First-principles data

tetragonal ordered Sn₀.₅Si₆.₅Pb [P4̄2m, No. 111], +1.2% isotropic strain within the (001) plane; GGA-PBEsol; atomic volume: 23.1 A^3/atom
trigonal Al₃Ni₂Ru₄Ti₃ [P3̄m1, No. 164], ordered, space group P3̄m1, 67% unlike pairs; r²SCAN; atomic volume: 13.4 A^3/atom
monoclinic Zr₃Pb₂O₈ [C2/m, No. 12], +1.5% isotropic strain within the (010) plane; r²SCAN; atomic volume: 16.4 A^3/atom
hexagonal CuCo [P6̄m2, No. 187], under 2 GPa; MACE-MPA-0 (machine-learned potential); atomic volume: 11.3 A^3/atom
hexagonal Gd2O2S [P-3m1]; CHGNet 0.3.0 (machine-learned potential); atomic volume: 17.4 A^3/atom; vs measured: volume = 17.15 Å³/atom (293 K, diffraction)
hexagonal GaAlFeTa₆ [P6̄, No. 174], +0.5% [0001] uniaxial strain; r²SCAN; atomic volume: 16.6 A^3/atom
monoclinic CH₅NSe₂ [Pc, No. 7], under 4 GPa; HSE06+D3; atomic volume: 11.9 A^3/atom
As2O3 [R3m], -2% uniaxial strain along [1-100]; SCAN+rVV10; atomic volume: 17.6 A^3/atom; vs measured: unstrained As2O3 (P21/c): volume = 15.41 Å³/atom (diffraction)
CdAl2B6 [P6/mmm]; SCAN; atomic volume: 9.4 A^3/atom
orthorhombic Cr₅Ta [Cmmm, No. 65]; GGA-PBEsol; atomic volume: 12.3 A^3/atom
rhombohedral B₁₃O₂ [R3̄m, No. 166]; r²SCAN; atomic volume: 7.4 A^3/atom
monoclinic C₅H₅Cl₃Zr [P2₁/m, No. 11], under 1.5 GPa; PET-OMAD-S+D3(BJ) (machine-learned potential) (remark: doubtful: it relaxed to a cell whose proportions differ from the given one's by over 8%); atomic volume: 12.3 A^3/atom